crystal; space group; theory; result; observed
Sc₄Hf₃O₁₂; P1̄, no. 2; GW (G0W0 from r2SCAN); calculated band gap E_g 6.71 eV; -
K3AlF6; Fm-3m; HSE06; calculated minimum direct band gap 8.71 eV; -
SrPb3S4; R-3m; r2SCAN+rVV10; "ρ 6.53 g/cm³; decomposition energy ΔE_d (compound minus competing phases) 13 meV atom⁻¹; energy of cohesion 4.04 eV per atom"; -
SrSn₃S₄; Pm, no. 6; derived from AFQMC on cohesion (with the RPA's size correction); electron correlation contribution to the cohesive energy 1.82 eV per atom; -
CaCd₂As₂; P3̄m1, no. 164; r2SCAN+rVV10; "ρ 5.78 g/cm³; decomposition energy ΔE_d (compound minus competing phases) -87 meV atom⁻¹; energy of cohesion 2.94 eV per atom"; density 5.74 g/cm³ (CaAl2Si2 type, X-ray density, X-ray diffraction)
Li₂MnSiS₄(211); I4̄, no. 82; r2SCAN; surface energy σ 0.63 J/m²; -
Ti₃TeS₅; P3m1, no. 156; the RPA on formation and cohesion (on r2SCAN's orbitals); atomisation energy per atom within the random phase approximation (RPA) 4.59 eV per atom; -
cubic double perovskite Ba₂CaOsO₆; -; r2SCAN; magnetic moment 0.20 Bohr magnetons per atom; -
orthorhombic MgSiN₂; Pna2₁, no. 33; AFQMC on the volume (with the RPA's size correction); "AFQMC bulk modulus 188.5 GPa; V_0 (AFQMC) 10.66 A^3/atom; AFQMC volume correction 0.6 %"; bulk modulus 184 GPa (powder)
CdZn₃S₄(100); P4̄3m, no. 215; r2SCAN; surface energy σ 0.70 J/m²; -
HfCuSi(013); Pnma, no. 62; r2SCAN; E_vac − E_F 4.20 eV; -
InV₂O₆; C2/m, no. 12; HSE06; ΔH_f -2.23 eV per atom; -